In the lab, Si0.5Ge0.5 (diamond-type random alloy, Fd-3m) shows a highest zone-centre phonon of 490 cm⁻¹ (film, 300 K, Raman scattering).
Task: estimate the PET-OMat-S (machine-learned potential) result for ordered Si0.5Ge0.5 (P63/mmc, hexagonal) ([11-20] axis strained uniaxially by +2.4%) (remark: without LO-TO splitting).
Answer: highest-frequency Γ mode without LO–TO splitting 458 cm⁻¹

Task: estimate the PET-OMat-S (machine-learned potential) result for CoPtAl2 (P4/mmm, tetragonal) (remark: without LO-TO splitting).
Answer: highest-frequency Γ mode without LO–TO splitting 406 cm⁻¹

Experiment gives NbP (I41md) a highest zone-centre phonon of 391 cm⁻¹ (single crystal, Raman at room temperature).
Task: estimate the PET-OMAD-S (machine-learned potential) result for NbP (P-6m2, hexagonal) (remark: without LO-TO splitting).
Answer: highest-frequency Γ mode without LO–TO splitting 364 cm⁻¹

In the lab, NiO (R-3m) shows a highest zone-centre phonon of 398.6 cm⁻¹ (295 K, infrared reflectivity).
Q: What does PET-OMAD-S (machine-learned potential) give for NiO (P42/mmc, tetragonal) (remark: without LO-TO splitting)?
A: The highest-frequency Γ mode without LO–TO splitting is 669 cm⁻¹.

Q: What does MACE-MPA-0 (machine-learned potential) give for NbZr2Ta5Si4 (Cmm2, orthorhombic) (remark: without LO-TO splitting)?
A: The highest-frequency Γ mode without LO–TO splitting is 330 cm⁻¹.

Q: What does SevenNet-0 (machine-learned potential) give for Pb2TiRuO6 (I4/m, tetragonal) (remark: without LO-TO splitting)?
A: The highest-frequency Γ mode without LO–TO splitting is 698 cm⁻¹.

Q: What does PET-OMat-S (machine-learned potential) give for rock-salt TiN (Fm-3m, cubic) (+1.5% biaxial strain in (110), no Poisson relaxation) (remark: without LO-TO splitting)?
A: The highest-frequency Γ mode without LO–TO splitting is 465 cm⁻¹.

Task: estimate the PET-OMat-S (machine-learned potential) result for LuHfNbAl (Pmm2) (remark: without LO-TO splitting).
Answer: highest-frequency Γ mode without LO–TO splitting 250 cm⁻¹

Task: estimate the DFT (PBE) result for InGaPSb (P3m1, trigonal) (remark: without LO-TO splitting).
Answer: highest-frequency Γ mode without LO–TO splitting 294 cm⁻¹

Q: What does SevenNet-0 (machine-learned potential) give for SrCuTiO4 (I4mm, tetragonal) (remark: without LO-TO splitting)?
A: The highest-frequency Γ mode without LO–TO splitting is 715 cm⁻¹.

Q: What does SevenNet-l3i5 (machine-learned potential) give for GeSn3Si2N8 (C2, monoclinic) (remark: without LO-TO splitting)?
A: The highest-frequency Γ mode without LO–TO splitting is 886 cm⁻¹.

Task: estimate the DFT (PBE) result for L21 VFe2Al (+1% isotropic strain within the (110) plane) (remark: without LO-TO splitting).
Answer: highest-frequency Γ mode without LO–TO splitting 374 cm⁻¹